In the lab, Ni (Fm-3m) shows a = 3.52 Å and a density of 8.9 g/cm³ (fibre). When nickel (Ni) in Fm-3m is calculated with PBEsol, the unit-cell parameter a is 3.463 Å, the D_calc is 9.386 g/cm³ and the nearest-neighbor distance averaged over all atoms is 2.449 Å.

When Sn2Si2CGe3 in R3m is calculated with LDA, the ΔEf is 0.52 eV per atom.

We ran PBEsol on a two-dimensional crystal of ZrHfN2Br2 (uniaxial strain εyy = +6%, y in-plane and ⊥ shortest lattice vector) and found that its reciprocal of the direction-averaged inverse hole effective mass is 1.493 m0, its elastic strain energy is 26.55 meV/atom and its uniaxial stress (tension positive) is 7.476 N/m.

We ran PBEsol on a sheet of Mo2SSe3 (+1.6% uniaxial strain along a shortest lattice vector) and found that its unit-cell parameter a is 3.288 Å, its lattice constant b is 5.580 Å, its nearest-neighbor distance averaged over all atoms is 2.452 Å, its distance between the outermost atomic planes is 3.367 Å, its shortest Mo–X distance (X in the first shell) is 2.384 Å and its longest Mo bond length in the first coordination shell is 2.527 Å.

We ran LDA on niobium tungsten molybdenum selenide (NbWMo2Se8) in P-6m2 (under uniaxial strain of -1.5% in the [1-100] direction) and found that its near-Fermi-level density of states (DOS, window half-width ≈ 0.4 eV) is 0.238 states/eV per atom.

Experiment gives ZnSe (F-43m) a shear modulus of 29.1 GPa, a Young's modulus of 67 GPa (zincblende), a Poisson's ratio of 0.28 (polycrystal, CVD) and a longitudinal speed of sound of 4.27 km/s (298 K). When zinc-blende ZnSe in F-43m is calculated with PBE+D3(BJ), the Voigt–Reuss–Hill shear modulus is 27.37 GPa, the Young's modulus (Voigt–Reuss–Hill average) is 71.76 GPa, the E − EWZ is -5.46 meV/atom, the Poisson's ratio (Voigt–Reuss–Hill average) is 0.311 and the longitudinal wave speed cL in a polycrystal is 4.343 km/s.

When SrBaHf2O6 in P4/mmm is calculated with LDA (remark: doubtful: it includes the strain energy of another functional's geometry), the ΔEf is -3.69 eV per atom.

In experiments on CdSb (orthorhombic, Pbca), the density is 6.92 g/cm³. When CdSb in Pmmm is calculated with PBE, the D_calc is 7.106 g/cm³, the nearest-neighbor distance averaged over all atoms is 3.097 Å, the unit-cell parameter a is 3.097 Å, the lattice constant b is 3.160 Å, the c-axis length is 5.591 Å and the shortest interatomic distance involving Cd is 3.097 Å.

We ran RPBE on indium gallium phosphide (In2GaP3) in P3m1 (remark: doubtful: it includes the strain energy of another functional's geometry) and found that its ΔEf is -0.26 eV per atom.

We ran r2SCAN0 on Al3In3N5P in P3m1 ((0001)-plane biaxial strain: -0.75%) and found that its computed direct gap Eg,dir is 0.448 eV.

Measurements on BiCuSeO (P4/nmm) find a hole mass of 0.8 m_e (polycrystal, 298 K, density-of-states, undoped, single parabolic band analysis with acoustic phonon scattering, Seebeck and carrier concentration). We ran PBEsol on BiCuSeO in P4/nmm (remark: doubtful: the gap is so narrow that the bands may be inverted) and found that its reciprocal of the direction-averaged inverse hole effective mass is 0.541 m0.

We ran CHGNet 0.3.0 (machine-learned potential) on lanthanum cobalt tin oxide (La2CoSnO6) in Fm-3m and found that its average volume per atom is 13.1 Å3/atom.

We ran PBEsol on scandium indium yttrium oxide (ScInY2O6) in R3 ((10-10)-plane biaxial strain: -3%) and found that its average volume per atom is 12.7 Å3/atom.

When zirconium bismuth phosphide (Zr4Bi5P3) in Pm is calculated with LDA, the first-shell ⟨d⟩ at the Bi site is 3.195 Å.

We ran PBEsol on lithium calcium nitride (Li4CaN2) in I4_1/amd and found that its unit-cell parameter a is 3.738 Å, its c-axis length is 25.31 Å, its D_calc is 1.800 g/cm³, its nearest-neighbor distance averaged over all atoms is 2.017 Å, its shortest Li–X distance (X in the first shell) is 1.870 Å and its longest Li bond length in the first coordination shell is 2.161 Å.

When WMoN2 in P3m1 (+1% biaxial strain in the (0001) plane) is calculated with LDA, the near-Fermi-level density of states (DOS, window half-width ≈ 0.2 eV) is 0.343 states/eV per atom, the elastic strain energy is 4.551 meV/atom and the avg. in-plane stress (+ = tension) is 7.684 GPa.

When a two-dimensional crystal of ZnMgPI (uniaxial strain εyy = +3%, y in-plane and ⊥ shortest lattice vector) is calculated with HSE06@PBE, the computed direct gap Eg,dir is 1.830 eV.

When intermetallic GdCo9In4 in I4/mcm is calculated with PBE+U, the ΔEf is 0.07 eV per atom.

When In2PSb in P-4m2 is calculated with r2SCAN, the C44 is 33.28 GPa, the Poisson's ratio (Voigt–Reuss–Hill average) is 0.287, the empirical Vickers hardness estimate is 3.992 GPa, the longitudinal wave speed cL in a polycrystal is 4.107 km/s, the polycrystalline transverse sound velocity is 2.244 km/s and the θD from elastic constants is 239.1 K.

We ran PBE on CrVO3 in R3c and found that its ΔEf is -2.06 eV per atom.

When Ti3CN2 in P21/m (-1% biaxial strain in the (001) plane) is calculated with GFN1-xTB (tight binding), the average volume per atom is 9.3 Å3/atom.

When AuSbAsCl in P3m1 is calculated with PBE+D3(BJ), the ΔEf is -0.01 eV per atom.

When potassium lithium iron fluoride (K2LiFeF6) in P-3m1 is calculated with HSEsol, the maximum site-projected spin moment is 4.306 Bohr magnetons.

When titanium palladium germanide (TiPdGe) in P-62m (at the lattice parameters of TiCoGe) is calculated with PBEsol, the near-Fermi-level density of states (DOS, window half-width ≈ 0.2 eV) is 0.565 states/eV per atom.

Measurements on InP (F-43m) find a highest zone-centre phonon of 302 cm⁻¹ (zinc blende, confocal micro-Raman). When zinc-blende InP in F-43m is calculated with PBE+D3(BJ) (remark: without LO-TO splitting), the highest phonon wavenumber at q = 0 (without LO–TO splitting) is 299 cm-1.

When Hf2GeSiO8 in I-4 is calculated with MACE-MPA-0 (machine-learned potential), the C44 is 76.56 GPa, the Poisson's ratio (Voigt–Reuss–Hill average) is 0.311, the longitudinal wave speed cL in a polycrystal is 6.669 km/s, the polycrystalline transverse sound velocity is 3.494 km/s and the θD from elastic constants is 535.5 K.

As measured, PtSi (Pnma) has a formation enthalpy of -120 kJ/mol, or -0.62 eV/atom (298.15 K). We ran PET-MAD-S 1.6 (machine-learned potential) on MnP-type platinum silicide and found that its ΔEf is -0.69 eV per atom.

Experimentally, unstrained CaRuO3 (Pnma) has a band gap of 0 eV (a metal, no gap). We ran PBEsol on perovskite calcium ruthenium trioxide (under uniaxial strain of +0.8% in the [100] direction) and found that its computed VBM–CBM gap is 0.00 eV.

We ran PBE+D3(BJ) on Si2GeO6 in C2 (under uniaxial strain of +0.75% in the [100] direction) and found that its computed VBM–CBM gap is 4.58 eV.

When Mo2STe3 in Imm2 ((010)-plane biaxial strain: +1%) is calculated with rev-vdW-DF2, the average volume per atom is 24.1 Å3/atom.

We ran EAM (force field) on intermetallic PdNi7 in C2/m and found that its compression modulus is 175 GPa.

When PbSnO2 in P4mm is calculated with rev-vdW-DF2, the computed VBM–CBM gap is 0.74 eV.